We ran PET-MAD-S 1.6 (machine-learned potential) on SnMgGe2N4 (space group Cm) (remark: without LO-TO splitting) and found that its highest zone-center phonon frequency is 856 cm⁻¹. When LiYF4 (space group R-3m) is calculated with PET-MAD-S 1.6 (machine-learned potential) (remark: without LO-TO splitting), the highest zone-center phonon frequency is 476 cm⁻¹. As measured, LiYF4 (I41/a) has a highest zone-centre phonon of 447 cm⁻¹ (Raman). When CuInSSe (space group Pmm2) (-2.25% uniaxial strain along [100]) is calculated with MACE-MPA-0 (machine-learned potential) (remark: without LO-TO splitting), the highest zone-center phonon frequency is 270 cm⁻¹. We ran MACE-MPA-0 (machine-learned potential) on NiCuAl (space group I-4m2) (remark: without LO-TO splitting) and found that its highest zone-center phonon frequency is 279 cm⁻¹. We ran SevenNet-l3i5 (machine-learned potential) on Pb4Sn2Ta2O13 (space group Imm2) (remark: without LO-TO splitting) and found that its highest zone-center phonon frequency is 822 cm⁻¹. We ran PET-OMat-S (machine-learned potential) on VCrN2 (space group Pmm2) (remark: without LO-TO splitting) and found that its highest zone-center phonon frequency is 704 cm⁻¹. When a 2D sheet of IrO2 (+2% biaxial strain in its plane) is calculated with vdW-DF (remark: without LO-TO splitting), the highest zone-center phonon frequency is 477 cm⁻¹. We ran CHGNet 0.3.0 (machine-learned potential) on ordered Cs0.25K0.75Cl (space group Pm-3m) (+1.6% biaxial strain in the (001) plane) (remark: without LO-TO splitting) and found that its highest zone-center phonon frequency is 138 cm⁻¹. We ran DFT-LDA on a 2D sheet of TaS2 (remark: without LO-TO splitting) and found that its highest zone-center phonon frequency is 380 cm⁻¹. We ran r²SCAN+D3(BJ) on alpha-BeCl2 (space group Ibam) (-2% biaxial strain in the (100) plane) (remark: without LO-TO splitting) and found that its highest zone-center phonon frequency is 711 cm⁻¹. We ran MACE-MPA-0 (machine-learned potential) on ordered Si2.5Ge0.5C2 (space group P3m1) (remark: without LO-TO splitting) and found that its highest zone-center phonon frequency is 834 cm⁻¹. We ran DFT (PBEsol) on Ag2Ge2O3 (space group R-3m) (at 1.5 GPa) (remark: without LO-TO splitting) and found that its highest zone-center phonon frequency is 656 cm⁻¹. When LiZn2 (space group P6/mmm) is calculated with PET-OMAD-S (machine-learned potential) (remark: without LO-TO splitting), the highest zone-center phonon frequency is 288 cm⁻¹. We ran DFT (PBE) on B2 AlRu (remark: without LO-TO splitting) and found that its highest zone-center phonon frequency is 309 cm⁻¹. When wurtzite SiGe (space group P63mc) is calculated with MACE-MPA-0 (machine-learned potential) (remark: without LO-TO splitting), the highest zone-center phonon frequency is 320 cm⁻¹. Experimentally, Si0.5Ge0.5 (diamond-type random alloy, Fd-3m) has a highest zone-centre phonon of 490 cm⁻¹ (film, 300 K, Raman scattering). We ran PET-OMAD-S (machine-learned potential) on ε-FeSi (space group P213) (at 8 GPa) (remark: without LO-TO splitting) and found that its highest zone-center phonon frequency is 492 cm⁻¹. In the lab, FeSi (cubic B20, P213) at ambient pressure shows a highest zone-centre phonon of 436 cm⁻¹ (Raman scattering). We ran MACE-MPA-0 (machine-learned potential) on hcp Ni (space group P63/mmc) (remark: without LO-TO splitting) and found that its highest zone-center phonon frequency is 284 cm⁻¹. We ran BLYP on B1 ScS (-1.5% biaxial strain in the (110) plane) (remark: without LO-TO splitting) and found that its highest zone-center phonon frequency is 301 cm⁻¹. When rock-salt InN (space group Fm-3m) is calculated with rev-vdW-DF2 (remark: without LO-TO splitting), the highest zone-center phonon frequency is 267 cm⁻¹. As measured, InN (F-43m) has a highest zone-centre phonon of 457 cm⁻¹ (film, Raman scattering). When RuAl2 (space group I4/mmm) (at 12 GPa) is calculated with DFT (PBE) (remark: without LO-TO splitting), the highest zone-center phonon frequency is 471 cm⁻¹. When Sc4YN5 (space group I4/mmm) is calculated with PET-OMAD-S (machine-learned potential) (remark: without LO-TO splitting), the highest zone-center phonon frequency is 648 cm⁻¹. When Ni4MnAl3 (space group Im-3m) is calculated with SevenNet-0 (machine-learned potential) (remark: without LO-TO splitting), the highest zone-center phonon frequency is 303 cm⁻¹. We ran PET-OMat-S (machine-learned potential) on CuAu-ordered Ga2SbAs (space group P-4m2) (+1.6% biaxial strain in the (100) plane) (remark: without LO-TO splitting) and found that its highest zone-center phonon frequency is 226 cm⁻¹. We ran DFT (PBEsol) on B2 CoFe (space group Pm-3m) (remark: without LO-TO splitting) and found that its highest zone-center phonon frequency is 258 cm⁻¹.